First-principles data

According to a Pourbaix diagram (r2SCAN+U, with tabulated energies of ions and oxides), LiYVWO6 (P21) (pH: 7) has a ΔG_pbx (pH 7, 1.23 V) of 0.47 eV per atom, a proportion of atoms other than O and H forming aqueous or gaseous species at 1.23 V and pH 7 of 50 % and a volume of O-bearing solid corrosion products normalized to the volume of material consumed (pH 7, 1.23 V) of 0.7. At the a Pourbaix diagram (r2SCAN, with tabulated energies of ions and oxides) level, Pd6SiSb2 (P-62m, #189) (pH: 7) shows a ΔG_pbx (pH 7, 1.23 V) of 2.13 eV per atom, a proportion of atoms other than O and H forming aqueous or gaseous species at 1.23 V and pH 7 of 33 % and a volume of O-bearing solid corrosion products normalized to the volume of material consumed (pH 7, 1.23 V) of 1.0. According to a Pourbaix diagram (r2SCAN, with tabulated energies of ions and oxides), La2Sc3O7 (C2/m, #12) (pH: 7) has a ΔG_pbx (pH 7, 1.23 V) of 0.44 eV per atom, a proportion of atoms other than O and H forming aqueous or gaseous species at 1.23 V and pH 7 of 40 % and a volume of O-bearing solid corrosion products normalized to the volume of material consumed (pH 7, 1.23 V) of 0.6. At the a Pourbaix diagram (r2SCAN, with tabulated energies of ions and oxides) level, Sc17Ti18N36 (C2/m, #12) (pH: 7) shows a ΔG_pbx (pH 7, 1.23 V) of 3.23 eV per atom, a proportion of atoms other than O and H forming aqueous or gaseous species at 1.23 V and pH 7 of 51 % and a volume of O-bearing solid corrosion products normalized to the volume of material consumed (pH 7, 1.23 V) of 1.6. According to a Pourbaix diagram (r2SCAN, with tabulated energies of ions and oxides), BiO2 (P63/mmc, #194) (pH: 7) has a ΔG_pbx (pH 7, 1.23 V) of 0.38 eV per atom, a proportion of atoms other than O and H forming aqueous or gaseous species at 1.23 V and pH 7 of 0.00 % and a volume of O-bearing solid corrosion products normalized to the volume of material consumed (pH 7, 1.23 V) of 0.4. According to a Pourbaix diagram (r2SCAN+U, with tabulated energies of ions and oxides), CoTaRe2O5 (Pm, #6) (pH: 7) has a ΔG_pbx (pH 7, 1.23 V) of 1.69 eV per atom, a proportion of atoms other than O and H forming aqueous or gaseous species at 1.23 V and pH 7 of 50 % and a volume of O-bearing solid corrosion products normalized to the volume of material consumed (pH 7, 1.23 V) of 0.7. According to a Pourbaix diagram (r2SCAN, with tabulated energies of ions and oxides), GeO2 (Pmn21, #31) (pH: 7) has a ΔG_pbx (pH 7, 1.23 V) of 0.05 eV per atom, a proportion of atoms other than O and H forming aqueous or gaseous species at 1.23 V and pH 7 of 100 % and a volume of O-bearing solid corrosion products normalized to the volume of material consumed (pH 7, 1.23 V) of 0.0.